First-principles data

FeSe (iron monoselenide) [P4/nmm] / DFT-LDA (remark: doubtful) / mean atomic volume: 17 Å^3/atom; vs measured: volume 19.66 Å³/atom (295 K, diffraction)
W2GeSi3, (010) film, about 12 Å thick ({110} on the underlying tetragonal axes) / DFT (PBEsol) / average DOS within approximately ±0.2 eV of the Fermi level: 0.553 states/eV per atom